Calculated properties

r2SCAN run on Cd₄ZnSe₅ (I4̄) finished: calculated band gap = 1.1 eV
GFN1-xTB (tight binding) run on Ga₂Al₃NP₄ (R3m) finished: volume = 20 Å³/atom
r2SCAN run on TaN (P-62m), +2.4% shear strain between [1-100] and [11-20] finished: density of states within about 0.2 eV of the Fermi level = 0.088 states/eV per atom, energy relative to the unstrained cell = 3.485 meV/atom, shear stress = 4.074 GPa
optB88-vdW run on Ti₂PdNiSi₄ (Pm) finished: calculated band gap = 0.0 eV
MS-PBEl run on PtSnMoTe6 (P3m1) (remark: doubtful: it includes the strain energy of another functional's geometry) finished: formation energy = -0.1 eV/atom
PBEsol run on Sb₂TeO₆ (Cmce) finished: density = 6.542 g/cm³, mean distance to the nearest neighbour = 1.991 Å, lattice constant a = 5.341 Å, lattice constant b = 16.95 Å, lattice constant c = 5.238 Å, mean distance from the Sb site to its 5 nearest neighbours = 2.264 Å
PBEsol run on Mn6Bi2P (P-62m), spins alternating (0001) planes finished: density of states within about 0.2 eV of the Fermi level = 1.060 states/eV per atom, spin polarisation near the Fermi level = -16.57 %, largest spin moment on one atom = 3.074 μB, energy relative to the ferromagnetic start = 120.1 meV per Mn atom
PBEsol run on Co₂NiGe (P4/mmm) (remark: doubtful: it relaxed to a cell whose proportions differ from the given one's by over 8%) finished: net magnetic moment = 0.5 μB/atom
SOGGA run on LaNiO₃ (Imma), (001)-plane biaxial strain: -4.5% finished: volume = 10 Å³/atom; vs measured: unstrained LaNiO3 (R-3c): volume 11.25 Å³/atom (diffraction)
HSE06 run on Mn₃FeCo₂Ni₆ (Pmm2), (001)-plane biaxial strain: +1% finished: net magnetic moment = 1.8 μB/atom
r2SCAN run on La₂CuAu₃Sn₄ (P4̄m2), +1.6% biaxial strain parallel to (110), zero out-of-plane strain finished: mean distance to the nearest neighbour = 2.877 Å, shortest distance from Sn to its first shell of neighbours = 2.682 Å, longest distance from Sn to its first shell of neighbours = 2.838 Å
r2SCAN run on BiSO (I4/mmm) finished: lattice constant a = 3.932 Å, lattice constant c = 14.68 Å, density = 7.525 g/cm³, mean distance to the nearest neighbour = 2.249 Å
LDA run on Fe₂Au₆Cu (C2/m) finished: net magnetic moment = 0.7 μB/atom
EV93 run on NbV₅ (Cmmm), (001)-plane biaxial strain: -1% finished: density of states within about 0.2 eV of the Fermi level = 1.686 states/eV per atom
LDA run on TiRu₂Ni (I4̄m2) finished: calculated band gap = 0.0 eV
HSE06 run on K₂SrZn₂Se₃S (P1), P1 chemical order, 41% hetero-pairs finished: energy relative to the Cm order = -5.310 meV/atom